When CoFe$_3$Sc$_2$ in R$\bar{3}$m, No. 166 is calculated with DFT-r2SCAN, the net spin moment is 1.13 μ_B/atom.
We ran r²SCAN+U on NiZnF$_4$ in Cmmm, No. 65 and found that its average volume per atom is 11.3 A^3/atom.
When In$_3$Ti$_5$ in P4/mmm, No. 123 is calculated with DFT-r2SCAN, the net spin moment is 0.00 μ_B/atom.
We ran DFT-PBE on Nb$_3$B$_8$ in Fmmm, No. 69 and found that its bulk modulus B$_0$ is 254 GPa.
We ran DFT-r2SCAN on HgF2 in I41/amd and found that its mass per unit volume is 6.91 g/cm³, its energy relative to competing phases is 91 meV/atom and its cohesive energy is 2.26 eV/atom. In experiments on HgF2 (Fm-3m), the cohesive energy is 2.25 eV per atom (heats of formation).
We ran DFT-r2SCAN on Co2O(PO4) in P4122 and found that its ΔE$_f$ is -1.77 eV/atom.
We ran DFT-r2SCAN on TmRu3Si2 in P6/mmm (remark: 4f moments left out; the magnetic order is undecided) and found that its largest atom-resolved magnetic moment is 0.35 μ_B, its μ_0M_s is 0.12 T, its magnitude of the spin polarization at the Fermi level is 11 % and its E(lowest non-FM order) − E(FM) is 5 meV per magnetic atom.
When UO$_2$Cl$_2$ (uranyl chloride) in Imma, No. 74 is calculated with r²SCAN+U, the average volume per atom is 35.7 A^3/atom. When UO2Cl2 (Pnma) is measured, the volume is 20.99 Å³/atom (diffraction).
We ran r²SCAN+U on U$_2$Ni$_2$Mg$_4$O$_{11}$ in P4/mmm, No. 123 and found that its average volume per atom is 12.4 A^3/atom.
When MnSO$_3$F$_2$ in Cc, No. 9 is calculated with PBEsol+U+V, the d-state share of the valence band edge calculated with PBEsol+U+V is 38 %, the average Hubbard interaction ⟨U⟩ by the linear-response (LR) method is 6.54 eV and the average metal–ligand intersite Hubbard V from linear response is 1.48 eV.
We ran GW (G0W0@HSE06) on ThICl$_3$ in I2$_1$2$_1$2$_1$, No. 24 (start: HSE06) and found that its calculated bandgap energy is 5.41 eV.
When ThCa$_3$S$_4$ in P6$_3$/mmc, No. 194 is calculated with r²SCAN+rVV10, the net spin moment is 0.00 μ_B/atom.